{"compound": "AgBGeO4", "space_group": "I-4", "system": "(100) surface, 9.7 Å film", "method": "HLE17", "E_vac − E_VBM [eV]": 6.8}
{"compound": "tetragonal LiTlSe2 (110) surface", "space_group": "I-42d", "system": "8.4-Å-thick slab", "method": "vdW-DF3-opt1", "E_vac − E_VBM [eV]": 6.1}
{"compound": "tetragonal In2GaAl2Sb5 (100) surface", "space_group": "I-4m2", "system": "6.7-Å-thick slab", "method": "HSE06", "E_vac − E_VBM [eV]": 5.0}
{"compound": "CsClF", "space_group": "I4/mmm", "system": "(110) surface, 6.0 Å film", "method": "r2SCAN+SOC", "E_vac − E_VBM [eV]": 6.2}
{"compound": "monoclinic LuInI6", "space_group": "C2", "system": "isolated sheet, 1L", "method": "LDA", "E_vac − E_VBM [eV]": 6.6}
{"compound": "alpha-lithia (110) surface", "system": "8.1-Å-thick slab", "method": "SCAN", "E_vac − E_VBM [eV]": 5.2}
{"compound": "monoclinic HfPt4S4Se6", "space_group": "C2/m", "system": "isolated sheet, number of layers: 2", "method": "r2SCAN+D3(BJ)", "E_vac − E_VBM [eV]": 5.7}
{"compound": "hexagonal ZrSeTe", "space_group": "P63mc", "system": "isolated sheet, number of layers: 3", "method": "r2SCAN+D3(BJ)", "E_vac − E_VBM [eV]": 5.0}
{"compound": "monoclinic lanthanum orthoantimonate (001) surface", "space_group": "C2/c", "system": "8.2-Å-thick slab", "method": "HLE16", "E_vac − E_VBM [eV]": 7.5}
{"compound": "tetragonal BaCuSeF (100) surface", "space_group": "P4/nmm", "system": "8.3-Å-thick slab", "experiment": "BaCuSeF (P4/nmm): ionisation energy 5.17 eV (film, XPS/UPS)", "method": "r2SCAN", "E_vac − E_VBM [eV]": 3.4}
{"compound": "trigonal CdHgSSe (11-20) surface", "space_group": "P3m1", "system": "10.6-Å-thick slab", "method": "BEEF-vdW", "E_vac − E_VBM [eV]": 5.8}
{"compound": "RbLiHgF6", "space_group": "P312", "system": "(11-20) surface, 10.8 Å film", "method": "r2SCAN", "E_vac − E_VBM [eV]": 8.2}